Simulation summary

Task: estimate the DFT (r2SCAN) result for Zr3SnO8 [P2].
Answer: bulk modulus 155 GPa

Q: What does DFT (r2SCAN) give for ordered In0.5Al0.5Bi [I-42d, #122]?
A: The formation energy is 0.0 eV per atom.

Task: estimate the DFT (r2SCAN) result for Mg2Ge3O8(100) [C2/m, #12].
Answer: ionization potential 5.6 eV

Q: What does Boltzmann equation in r2SCAN give for ordered AlSb0.5P0.5 [I-42d, #122]?
A: The share of the lattice thermal conductivity that is tunnelling between modes at 300 K by the Boltzmann equation in r2SCAN is 0.49 %, the ratio of the best direction's lattice thermal conductivity to the worst's at 300 K by the Boltzmann equation in r2SCAN is 1.08, the lattice thermal conductivity in its worst direction at 300 K by the Boltzmann equation in r2SCAN is 29.73 W/(m K), the mean width of the phonons, as a share of their frequency, at 300 K by the Boltzmann equation in r2SCAN is 0.40 % and the mean lattice thermal conductivity at 300 K by the Boltzmann equation in r2SCAN is 31.29 W/(m K).

Q: What does r2SCAN, at 300 K with vibrations give for LaIrP [I41md]?
A: The volume at 300 K with vibrations by r2SCAN is 20.82 Å³ per atom.

Q: What does optB86b-vdW give for CdI2-type germanium diiodide [P-3m1, #164]?
A: The volume is 36 Å³ per atom.
When GeI2 (P-6m2) is measured, the volume is 32.94 Å³/atom (diffraction).

Task: estimate the Boltzmann equation in r2SCAN+U result for CuMnO2 [C2/m, #12].
Answer: share of the lattice thermal conductivity that is tunnelling between modes in r2SCAN+U at 300 K 0.56 % and mean width of the phonons, as a share of their frequency, in r2SCAN+U at 300 K 1.9 %

Task: estimate the the Boltzmann equation for a metal (r2SCAN, scaled by Ziman's formula, with PBEsol's spin-orbit correction) result for HfNiBe4 [P-6m2, #187].
Answer: phonon-limited resistivity at 77 K by Ziman's formula in r2SCAN, with any correction for spin-orbit coupling 2.31 μΩ cm

Q: What does Eliashberg theory (on r2SCAN's linear response, with PBEsol's spin-orbit correction) give for Ca10Bi4O3 [I4/mmm, #139]?
A: The Sommerfeld coefficient γ in r2SCAN, with any correction for spin-orbit coupling is 22.31 mJ/(mol K²), the superconducting temperature by anisotropic Eliashberg theory in r2SCAN, with any correction for spin-orbit coupling is 0.1 K, the electron-phonon coupling λ in r2SCAN, with any correction for spin-orbit coupling is 0.30, the superconducting temperature by isotropic Eliashberg theory in r2SCAN, with any correction for spin-orbit coupling is 0.0 K, the product of λ and the phonons' mean square energy is 114 meV² and the logarithmic mean energy of the phonons that couple in r2SCAN, with any correction for spin-orbit coupling is 13.9 meV.

Task: estimate the DFT (r2SCAN) result for Mn3Fe(102) [Pmmm, #47].
Answer: work function 4.3 eV

Q: What does DFT (r2SCAN) give for pyrochlore Nd2Pt2O7(111) (remark: may be polar)?
A: The surface energy is 1.5 J/m².

Task: estimate the DFT (r2SCAN) result for Ni3AlO6 [P-3m1, #164].
Answer: ratio of the second-greatest to the greatest of the three principal plasma energies 1, share of sunlight that a flat surface absorbs 74 %, transmittance of daylight through a film 10 nm thick 55 %, plasmonic quality −ε1/ε2 at 633 nm 0.00, reflectance at 633 nm 25 % and contrast of the reflectance between polarisations at 633 nm 7 points

Q: What does r2SCAN+rVV10 give for Cd2ZnTe3 [Cc]?
A: The formation energy is -0.5 eV per atom.

Q: What does phonons at Γ and the response to a field (r2SCAN+rVV10) give for Sc2SeS2 [Fddd, #70] (temperature: 600, bands: hse06, carriers: electrons, doping: 19)?
A: The static permittivity, as AMSET was given it is 19.4 and the polar phonon's effective energy is 43 meV.

Q: What does DFT (r2SCAN) give for AuScO2 [R-3m, #166]?
A: The density is 8.24 g/cm³ and the cohesive energy is 5.71 eV/atom.

Q: What does DFT (r2SCAN) give for BaSnS2 [P21/c, #14]?
A: The shear modulus is 15 GPa and the Young's modulus is 39 GPa.

Task: estimate the strained cells' stresses (r2SCAN+rVV10) result for defect chalcopyrite cadmium indium telluride [I-4, #82].
Answer: longitudinal modulus, as AMSET was given it 48 GPa

Q: What does hybrid DFT (HSE06) give for Ag2SnF8 [C2/m, #12]?
A: The calculated band gap is 2.6 eV.

Q: What does PBEsol, with independent particles give for zirconium digermanide [Cmcm, #63] (gap: HSE06, wavelength: 365, period: 100, width: 30, height: 150)?
A: The film's refractive index n at 365 nm is 3.01 and the film's extinction coefficient k at 365 nm is 3.32.

Q: What does DFT (r2SCAN) give for ordered Mg0.25Zn0.75O [Cm, #8]?
A: The electronic permittivity is 3.82, the lowest optical vibration at Γ is 102 cm⁻¹ and the highest vibration at Γ, with the longitudinal shift is 628 cm⁻¹.

Task: estimate the DFT (r2SCAN) result for rhombohedral double perovskite Ba2BiSbO6.
Answer: density 7.41 g/cm³, energy above competing phases -42 meV/atom and cohesive energy 4.83 eV/atom

Q: What does PBE0 give for ZrSiO4 [I41/amd]?
A: The formation energy is -3.3 eV per atom.
As measured, it has a formation enthalpy of -2031.5 kJ/mol (zircon, 298 K).

Q: What does hybrid DFT (HSE06) give for LaSc3Te6 [C2, #5]?
A: The calculated least direct gap is 1.54 eV, the calculated band gap with spin-orbit coupling is 0.71 eV, the density is 5.18 g/cm³ and the energy above competing phases is 85 meV/atom.

Q: What does hybrid DFT (HSE06) give for Cu2BeGeS4 [I-4, #82] (temperature: 300)?
A: The lattice thermal conductivity in its best direction at 300 K by the Boltzmann equation in HSE06 is 7.36 W/(m K), the mean lattice thermal conductivity with one isotope of each element at 300 K by the Boltzmann equation in HSE06 is 7.42 W/(m K), the share of the heat-carrying phonons' scattering that is by four-phonon collisions at 300 K by the Boltzmann equation in HSE06 is 11.1 %, the free path beyond which half of the heat is carried at 300 K by the Boltzmann equation in HSE06 is 157.5 nm, the lattice thermal conductivity along a at 300 K by the Boltzmann equation in HSE06 is 7.36 W/(m K) and the lattice thermal conductivity along b at 300 K by the Boltzmann equation in HSE06 is 7.36 W/(m K).

Q: What does r2SCAN+rVV10 give for Mo2TcSe4 [P-1]?
A: The calculated band gap is 0.0 eV.

Task: estimate the Boltzmann transport with scattering in proportion to the density of states (r2SCAN's bands fitted to HSE06's, with spin-orbit coupling) result for BiSb3Te6 [R3m, #160] (temperature: 300, bands: hse06).
Answer: Seebeck coefficient without doping at 300 K, with scattering in proportion to the density of states -60 μV/K

Task: estimate the r2SCAN+U+rVV10 result for Ti3GeO8 [C222, #21].
Answer: lattice thermal conductivity along a at 300 K by the Boltzmann equation in r2SCAN+U 14.85 W/(m K), lattice thermal conductivity along b at 300 K by the Boltzmann equation in r2SCAN+U 9.99 W/(m K), lattice thermal conductivity along c at 300 K by the Boltzmann equation in r2SCAN+U 14.81 W/(m K), share of the heat-carrying phonons' scattering that is by four-phonon collisions at 300 K by the Boltzmann equation in r2SCAN+U 6.0 %, free path beyond which half of the heat is carried at 300 K by the Boltzmann equation in r2SCAN+U 43.4 nm and mean lattice thermal conductivity with one isotope of each element at 300 K by the Boltzmann equation in r2SCAN+U 13.31 W/(m K)

Task: estimate the DFT (r2SCAN) result for Sr2Zn5Si3 [P4mm, #99].
Answer: formation energy -0.4 eV per atom

Q: What does r2SCAN+rVV10 give for Ag2CdZn3Ga2S8 [P1, #1]?
A: The density is 4.56 g/cm³, the energy above competing phases is 8 meV/atom and the cohesive energy is 3.48 eV/atom.

Task: estimate the DFT (r2SCAN) result for Ba2ThO4(010) [Pbam, #55].
Answer: surface energy 0.7 J/m²

Task: estimate the r2SCAN+rVV10 result for ZnSnF4 [P-1, #2].
Answer: shear modulus 30 GPa and Young's modulus 74 GPa

Q: What does r2SCAN+rVV10 give for TiTa6Mo5 [P4/mmm]?
A: The density is 13.47 g/cm³, the energy above competing phases is 33 meV/atom, the cohesive energy is 7.22 eV/atom and the states at Fermi level is 0.99 per eV per atom.